DFT results

Crystal & Symmetry & Case & measured & Theory & Result \\
\hline
delta-ZnCl2 & - & -2.4% uniaxial deformation along [010] & - & DFT (PBEsol) & longest Zn bond length in the first coordination shell 2.270 Å; average lateral strain 0.489 % \\
YGaSc2Al2N6 & C2 & under 2 GPa & - & DFT (PBE) & harmonic mean of the directional hole effective masses 0.480 m0 \\
Cs2AgSbCl6 double perovskite & Fm-3m & - & volume = 30.32 Å³/atom (213 K, diffraction) & DFT (PBEsol) & cell volume per atom 29.5 Å³/atom \\
InNiSb2 & P-4m2 & - & - & DFT (PBEsol) & elastic tensor component C13 40.96 GPa; elastic tensor component C33 51.37 GPa; elastic tensor component C44 3.82 GPa; Poisson's ratio (Voigt–Reuss–Hill average) 0.435; speed of sound (longitudinal, polycrystalline) 3.187 km/s; transverse acoustic velocity vT in polycrystalline form 1.081 km/s \\